Compound	Symmetry	Theory	Remark	Result	observed
Li$_{3}$Cu$_{2}$In$_{5}$O$_{10}$	R$\bar{3}$m	HSE06	-	calculated min. direct gap 2.88 eV	-
HgF	I4/mmm	HSE06+D3	-	calculated min. direct gap 3.79 eV; crystal density 9.87 g cm⁻³; formation energy ΔE$_{cp}$ relative to the most competing phases -102 meV/atom	density = 8.7 g/cm³
alpha-PbSnF4	P4/nmm	HSE06	-	calculated min. direct gap 4.38 eV	PbSnF4 (fluorite, Fm-3m): band gap = 3.5 eV (quenched to room temperature)
CsGaI$_{4}$	I222	r²SCAN+rVV10	-	calculated min. direct gap 3.13 eV	-
Li$_{2}$Tl$_{2}$SiSe$_{4}$	Ibam	r²SCAN+rVV10	-	calculated min. direct gap 2.38 eV	-
SrCaBeN$_{2}$	P4/mmm	HSE06	-	calculated min. direct gap 1.74 eV	-
MoSBr	F$\bar{4}$3m	HSE06	-	calculated min. direct gap 1.84 eV	-
CaZn$_{2}$Sb$_{2}$	P$\bar{3}$m1	HSE06	-	calculated min. direct gap 0.51 eV	band gap = 0.26 eV (polycrystal, thermal gap from the Seebeck maximum)
K$_{2}$NbO$_{3}$(OH)	Cm	r2SCAN	-	calculated min. direct gap 3.13 eV	-
BaH$_{2}$	P4$_{2}$/mnm	r²SCAN+rVV10	-	calculated min. direct gap 2.15 eV	-
SrLaBr$_{5}$	P2$_{1}$/c	r2SCAN	-	calculated min. direct gap 3.54 eV	-
Li2SmCuAs2	P63mc	HSE06	4f levels left out	calculated min. direct gap 1.49 eV	-
Sr$_{3}$MoO$_{6}$	R$\bar{3}$	HSE06	-	calculated min. direct gap 3.89 eV	-
CsRb(N$_{3}$)Br	P4/nmm	HSE06	-	calculated min. direct gap 5.41 eV	-
CsAlMo$_{2}$O$_{8}$	P$\bar{3}$m1	HSE06	-	calculated min. direct gap 5.42 eV	-
monoclinic LiSbP2Se6	Pc	r²SCANh	-	calculated min. direct gap 1.99 eV; crystal density 4.37 g cm⁻³	-